Q: What does DFT (r2SCAN) give for YNbB4 (P6/mmm)?
A: The volume per atom is 10.5 Å³ per atom.

Q: What does r2SCAN+rVV10 give for BaBi₄O₁₂Rb₃ (P4/mmm)?
A: The volume per atom is 15.2 Å³ per atom.

Task: estimate the DFT (r2SCAN) result for O₈Pd₃Ru (R-3m).
Answer: volume per atom 13.2 Å³ per atom

Task: estimate the DFT (r2SCAN) result for Al₃Ga₄Mg (P4/mmm).
Answer: volume per atom 17.1 Å³ per atom

Task: estimate the DFT (r2SCAN) result for Ta3V3C (P4/mmm).
Answer: volume per atom 14.4 Å³ per atom

Task: estimate the DFT (r2SCAN) result for half-Heusler ErNiSb.
Answer: volume per atom 20.5 Å³ per atom
Measurements on ErNiSb (F-43m) find a volume of 20.55 Å³/atom (diffraction).

Task: estimate the hybrid DFT (HSE06) result for HfO₈Pb₃ (C2/m).
Answer: volume per atom 13.5 Å³ per atom

Q: What does r2SCAN+rVV10 give for In4ON3 (I-42m)?
A: The volume per atom is 15.8 Å³ per atom.

Task: estimate the rev-vdW-DF2 result for CF₄ phase II.
Answer: volume per atom 13.6 Å³ per atom
Experiment gives it a volume of 13.28 Å³/atom (diffraction).

Task: estimate the DFT (r2SCAN) result for MgMnB4 (Cmmm).
Answer: volume per atom 8.7 Å³ per atom

Task: estimate the r2SCAN+rVV10 result for Sn₄Te₅Zn (P3m1).
Answer: volume per atom 31.9 Å³ per atom

Q: What does r2SCAN+rVV10 give for Ba₃CeSe₇ (Imm2)?
A: The volume per atom is 30.9 Å³ per atom.